DFT results

TiWAs2 in Pmc2_1 | r²SCAN | volume per atom: 16.7 Å³/atom
Ni2RhAl4 in I4/mmm | HSE06 | volume per atom: 13.9 Å³/atom
Ca2Ir2GaGe in P4mm | MACE-MPA-0 (machine-learned potential) | volume per atom: 21.1 Å³/atom
Zr6C3N2 in C2/m | r²SCAN+D3(BJ) | volume per atom: 13.7 Å³/atom
SbBO3 in P-1 | rVV10 | volume per atom: 13.9 Å³/atom
ZrSi2 in Cmcm | PET-OMAD-S (machine-learned potential) | volume per atom: 16.3 Å³/atom [expt.: volume 16.71 Å³/atom (diffraction)]
HoIn3 in Pm-3m | r²SCAN | volume per atom: 24.4 Å³/atom [expt.: volume 23.86 Å³/atom (diffraction)]
CuCoS2 in P2_1/m | PBEsol | volume per atom: 15.5 Å³/atom
Mg8Ru4AlIn3 in Imm2 | PBEsol | volume per atom: 18.7 Å³/atom
V4CuAgGa2 in Pm | MACE-MPA-0 (machine-learned potential) | volume per atom: 14.1 Å³/atom
Pd6Zn2B in Fm-3m | r²SCAN | volume per atom: 14.0 Å³/atom
MnAu5In in P4/mmm | PBEsol | volume per atom: 18.5 Å³/atom
Sr2MgGa2As4 in C2/m | r²SCAN | volume per atom: 24.1 Å³/atom
Al3PAs2 in C2 | HSE06 | volume per atom: 22.1 Å³/atom
GeP in R-3m | rev-vdW-DF2 | volume per atom: 21.8 Å³/atom [expt.: GeP (C2/m): volume 20.75 Å³/atom (90 K, diffraction)]
ZrNbMn4 in P-3m1 | PBEsol | volume per atom: 13.2 Å³/atom